Q: What does r2SCAN give for Na3Rh4Ga4 (space group I-43m)?
A: The volume per atom is 19.6 A^3/atom.

Task: estimate the r²SCAN+rVV10 result for spinel Ag2MoO4.
Answer: volume per atom 14.1 A^3/atom
Experimentally, it has a volume of 14.45 Å³/atom (298 K, diffraction).

Q: What does r2SCAN give for CoBe (space group Pm-3m)?
A: The volume per atom is 8.5 A^3/atom.
As measured, it has a volume of 8.85 Å³/atom (diffraction).

Task: estimate the r2SCAN result for Sc2InS4 (space group C2/m).
Answer: volume per atom 23.0 A^3/atom

Task: estimate the r²SCAN+rVV10 result for Na2USe3 (space group C2/m).
Answer: volume per atom 25.7 A^3/atom

Task: estimate the r2SCAN result for NdTaO4 (space group P2/c).
Answer: volume per atom 13.2 A^3/atom
In experiments on NdTaO4 (C2/c), the volume is 13.06 Å³/atom (diffraction).

Q: What does r2SCAN give for Co2NiGe2 (space group Pmma)?
A: The volume per atom is 12.3 A^3/atom.

Task: estimate the r²SCAN+rVV10 result for KGaSb4 (space group Pnma).
Answer: volume per atom 32.4 A^3/atom

Task: estimate the r2SCAN result for Cu2NiO3 (space group Pmmn).
Answer: volume per atom 9.8 A^3/atom

Task: estimate the r2SCAN result for KAg2AsO4 (space group I-42m).
Answer: volume per atom 15.3 A^3/atom
When it is measured, the volume is 15.42 Å³/atom (293 K, diffraction).

Q: What does r²SCAN+rVV10 give for Y10In3Bi3 (space group P-62m)?
A: The volume per atom is 28.9 A^3/atom.

Task: estimate the r2SCAN result for BeCdGe2P4 (space group I-4).
Answer: volume per atom 19.9 A^3/atom